Computed values

orthorhombic Sn4Si3GeO16 (Pmm2, no. 25)
functional: GGA-PBE
density: 5.815 g/cm³
mean distance to the nearest neighbour: 1.850 Å
lattice constant a: 6.494 Å
lattice constant b: 6.514 Å
lattice constant c: 5.994 Å
mean distance from Ge to its 6 nearest neighbours: 1.941 Å

monoclinic Mg5ZnO6 (C2/m, no. 12), (100) surface plane, 19.0 Å thick film
functional: GGA-PBEsol
surface energy: 1.00 J/m²

gallium mononitride, (10-10) thin film, thickness ≈ 11 Å, Al substituted for the outermost Ga
functional: vdW-DF-cx
calculated smallest direct gap: 1.711 eV

tetragonal TaNbRu2 (P4/mmm, no. 123), (110) surface plane, 8.6 Å thick film
functional: r²SCAN
work function: 4.69 eV

zirconium(IV) molybdate, Nb incorporated on the Mo sublattice in a sheet, Nb doping level: 25%
functional: GGA-PBE
remark: doubtful
ionization energy: 8.47 eV

orthorhombic Zn2Cd2Se2STe (Pmm2, no. 25)
functional: r²SCAN
formation energy: -0.72 eV per atom

tetragonal RuIr (P4/mmm, no. 123), (110) surface plane, 9.6 Å thick film
functional: GGA-PBE
work function: 5.22 eV

H2CdO2 (P-3m1)
functional: rev-vdW-DF2
lattice constant a: 3.545 Å
lattice constant c: 4.611 Å
density: 4.845 g/cm³
mean distance to the nearest neighbour: 1.249 Å
mean spacing of the layers: 4.611 Å
expt.: a = 3.48, c = 4.67 Å (CdI2 type), density 4.79 g/cm³ (trigonal, 288 K)

6H-plumbous iodide, two-dimensional structure, layer count 3
functional: GLLB-SC
calculated band gap: 3.86 eV
expt.: PbI2 (R-3m): band gap 2.8 eV (film, 2 layers, scanning tunnelling spectroscopy)

monoclinic Mo2S3Se (Pm, no. 6), two-dimensional structure, layer count 2
functional: LDA
remark: doubtful
electron effective mass: 0.63 electron masses

tetragonal hafnium(IV) carbide (I4/mmm, no. 139), neutral Hf monovacancy, -0.8% biaxial (001) strain, 32-atom supercell, C-rich conditions
functional: GGA-PBE
formation energy: 6.98 eV

tetragonal ZnGeSb2 (P-4m2, no. 115), two-dimensional structure, layer count 3
functional: rev-vdW-DF2
remark: doubtful
cleavage energy: 0.59 J/m²